| Crystal | Space group | Case | Method | Computed minimum direct band gap [eV] | experimental value |
|---|---|---|---|---|---|
| In2PSb (11-20) surface | P3m1 | d_slab = 6.7 Å | HSE06 | 1.699 | - |
| SbBr3 (antimony tribromide) | C2/m | - | HSE06 | 2.849 | - |
| Cs2NaBr3 | P-3m1 | - | HSE06@PBE | 5.208 | - |
| β-AlGaO3 (100) surface | - | d_slab = 20.9 Å | PBEsol | 2.692 | AlGaO3 (alloy, R-3c): band gap = 6.45 eV (film, XPS energy-loss onset) |
| CdPb3O4 | P4mm | isolated sheet, 1-layer slab | PBE0@PBE | 3.446 | - |
| Ga2NP (11-20) surface | R3m | d_slab = 5.3 Å | PBEsol | 0.720 | - |
| BaHfS3 (barium hafnium sulfide) | P3m1 | (11-20) surface, d_slab = 8.9 Å | PBEsol | 1.854 | - |
| SiO2 | I41/amd | - | HSE06@PBE | 9.163 | SiO2 (P42/mnm): optical gap = 8.75 eV (single crystal, 290 K, optical absorption threshold) |